Calculated properties

1. B1 zirconium(III) nitride: PBE density of states within about 0.2 eV of the Fermi level 0.328 states/eV per atom, mean Fermi velocity 10.31 10⁵ m/s
2. Na2KSe3 [Amm2]: SevenNet-l3i5 (machine-learned potential) formation energy -0.88 eV/atom
3. titanium(IV) selenide, sheet: LDA mean distance to the nearest neighbour 2.512 Å, height between the outermost atoms 3.095 Å, lattice constant a 3.428 Å, mean distance from the Se site to its 3 nearest neighbours 2.512 Å
4. L12 Fe3Pt [Pm-3m]: BLYP (remark: doubtful: it includes the strain energy of another functional's geometry) formation energy -0.03 eV/atom
5. MgGeNAs [P3m1]: PBEsol (remark: without LO-TO splitting) highest zone-center phonon 684 cm-1
6. hexagonal diamond elemental silicon: SevenNet-l3i5 (machine-learned potential) (remark: without LO-TO splitting) highest zone-center phonon 417 cm-1 [measured: highest zone-centre phonon 516 cm⁻¹ (4-layer polytype, powder, Raman at room temperature)]
7. C1 Ge5 Si6 [P3m1], biaxially strained by +3% in the (0001) plane, cell otherwise fixed: GFN1-xTB (tight binding) density of states within about 0.4 eV of the Fermi level 0.100 states/eV per atom, energy relative to the unstrained cell 24.74 meV/atom, mean in-plane stress, positive in tension 5.721 GPa
8. Ga2 Mn3 N2 V3 [P-4m2], biaxially strained by -1.5% in the (110) plane, cell otherwise fixed: MACE-MPA-0 (machine-learned potential) energy relative to the unstrained cell 5.782 meV/atom, mean in-plane stress, positive in tension -5.280 GPa
9. Cu1 Mg1 O6 Zn4 [P3m1], under biaxial strain of +3% in the (0001) plane: PBE (remark: doubtful) spin polarisation near the Fermi level -37.98 %
10. Ge3 N8 Si2 Sn1 [Pm], under biaxial strain of +0.5% in the (010) plane: PBE lattice constant a 8.077 Å, lattice constant b 3.091 Å, lattice constant c 8.179 Å, density 4.715 g/cm³, mean distance to the nearest neighbour 1.815 Å, shortest distance from Ge to its first shell of neighbours 1.853 Å
11. Hf1 Nb1 Se4 [P2/m], at 4 GPa: r2SCAN+D3(BJ) volume 21.4 Å³/atom
12. PBr3 [P63], +0.5% biaxial strain in the (0001) plane: r2SCAN+D3(BJ) strain normal to the (0001) plane -0.618 %